First-principles data

* wurtzite GaAs (space group P6₃mc): r2SCAN calculated bandgap energy 0.96 eV; vs experiment: GaAs (F-43m): band gap 1.42 eV (300 K, bulk)
* PbHgI4 (space group R-3m): PBE+D3(BJ) average electron effective mass 0.46 m₀
* BiBr₃ (space group C2/m): HSE06@PBE calculated direct band gap 3.421 eV
* Zr₄In₂BO (space group P-3m1), external pressure of 8 GPa: RPBE cell volume per atom 18.0 Å3/atom
* ordered Hf₀.₇₅Ti₀.₂₅O₂ (space group C222), (001)-plane biaxial strain: +2%, cell clamped out of plane: PBE strain energy Es 11.73 meV atom⁻¹, ⟨σ∥⟩ (tension positive) 7.068 GPa
* MgZn4O5 (space group C2/m): r2SCAN+D4 cell volume per atom 9.6 Å3/atom
* senarmontite (Sb₂O₃): r2SCAN+D3(BJ) unit-cell parameter a 11.06 Å, volumetric mass density 5.726 g/cc; vs experiment: a = 11.152 Å (senarmontite, cubic, 299 K), density 5.5837 g/cm³ (senarmontite, cubic, 299 K, X-ray density)
* Ba₃CrMn₂O₉ (space group R3m): r2SCAN maximum atom-resolved spin moment 2.830 μB
* RuWO5 (space group I4mm), +0.75% shear strain between [100] and [001]: PET-OMat-S (machine-learned potential) strain energy Es 0.080 meV atom⁻¹, tangential stress 0.156 GPa
* calcite-type GaBO₃, uniaxial [1-100] strain of -1.5%: LDA (remark: doubtful) hole effective mass (harmonic mean over directions) 1.348 m₀
* LaOI (space group P4/nmm): PBE+D3(BJ) calculated bandgap energy 3.27 eV; vs experiment: optical gap 4.82 eV (powder, diffuse reflectance edge)
* ordered AlTe₀.₅Se₀.₅ (space group R3m): rSCAN (remark: doubtful: it includes the strain energy of another functional's geometry) E_form -0.63 eV atom⁻¹
* CoIrAl₂ (space group P4/mmm): PBEsol volumetric mass density 10.25 g/cc, mean nearest-neighbour (NN) spacing 2.498 Å, unit-cell parameter a 2.921 Å, length of lattice vector c 5.795 Å, ⟨d⟩ from the Ir site to its 12 NNs 2.687 Å
* GaAlNSb (space group R3m), external pressure of 8 GPa: PBE+D3(BJ) (V − V0)/V0 -9.081 %
* LaPb₃ (space group Pm-3m): rev-vdW-DF2 vL (polycrystal) 2.609 km/s, S-wave velocity of the polycrystalline material 1.291 km/s, elastic Debye temperature θD 136.8 K
* tetragonal LaC2 (space group I4/mmm), +0.8% uniaxial strain along [001]: WC (remark: without LO-TO splitting) highest Γ-point phonon frequency 1627 cm⁻¹
* Si₂CO₆ (space group C2): MACE-MPA-0+D3(BJ) (machine-learned potential) E_form -2.31 eV atom⁻¹
* moissanite-6H (SiC), initial structure: P63mc, variant 2: GW (G₀W₀@PBE) calculated bandgap energy 2.92 eV; vs experiment: band gap 2.86 eV (α (mainly 6H), 298 K)
* ordered ZnSe₀.₂Te₀.₈ (space group Imm2), +2.25% (001) biaxial strain: r2SCAN unit-cell parameter a 4.360 Å, lattice constant b 21.80 Å, length of lattice vector c 5.855 Å, volumetric mass density 5.469 g/cc, mean nearest-neighbour (NN) spacing 2.588 Å, shortest bond length from Zn to its first coordination sphere 2.483 Å
* ScLuTa₂O₈ (space group P2): PBEsol calculated direct band gap 3.971 eV
* Zr₃Ag₄Ge₂ (space group P-62m), -3% (0001) biaxial strain: LDA electronic density of states near the Fermi level (within about 0.2 eV) 0.332 states/eV per atom, strain energy Es 14.30 meV atom⁻¹, ⟨σ∥⟩ (tension positive) -5.107 GPa
* Nb₂Cu (space group P4/mmm): PBEsol compression modulus 159 GPa
* HfZrO4 (space group Pc), -1% biaxial strain in the (100) plane: r2SCAN (remark: doubtful) hole effective mass (harmonic mean over directions) 2.748 m₀
* Li2La2SnSi2 (space group Cmc21): PET-OMat-S (machine-learned potential) compression modulus 55 GPa